Ba2ZnN2 [I4/mmm] (-3% biaxial strain in the (100) plane, other dimensions held) was studied in PBE0@PBE, where its calculated E_gap equals 1.52 eV.

ZnGeSi2N4 [I-4] (-2% uniaxial strain along [001]) was studied in DFT-PBEsol, where its calculated E_gap equals 0.00 eV.

K2AgF4 [C2/m] was studied in DFT-r2SCAN, where its calculated E_gap equals 0.00 eV.

HfSnS2Se2 [P3m1] (+2% biaxial strain in the (0001) plane) was studied in r²SCAN+rVV10, where its calculated E_gap equals 0.69 eV.

Within DFT-PBEsol, ZrTi3O8 [P2/m] (ε_biax = -1.5% in the (100) plane) is found to have a calculated E_gap of 1.91 eV.

As measured, Gd2O3 (Ia-3) has a band gap of 5.3 eV (approximate). Within DFT-HSE06, hexagonal Gd2O3 is found to have a calculated E_gap of 5.47 eV.

As measured, unstrained CoFe (phase not stated) has a band gap of 0 eV (metallic, no gap). Within DFT-PBE, B2 CoFe [Pm-3m] (ε_biax = -3.6% in the (001) plane) is found to have a calculated E_gap of 0.00 eV.

Within optB88-vdW, BiAlS3 [R3c] (at 0.5 GPa) is found to have a calculated E_gap of 1.31 eV.

Experimentally, Ba2YNbO6 (Fm-3m) has a band gap of 3.8 eV (powder, diffuse reflectance). Within HSE06@PBE, Ba2YNbO6 [Fm-3m] is found to have a calculated E_gap of 4.82 eV.

Experiment gives unstrained BP (adamantine, F-43m) a band gap of 2.0 eV (300 K). BP [F-43m] (with the lattice vectors of BAs) was studied in HSE06@PBE, where its calculated E_gap equals 2.14 eV.

NaPb2O6I [Fm-3m] was studied in PW91, where its calculated E_gap equals 2.55 eV.

Within PBE0, Al3As2Sb [I-4m2] (with the lattice vectors of Ga3As2Sb) is found to have a calculated E_gap of 2.47 eV.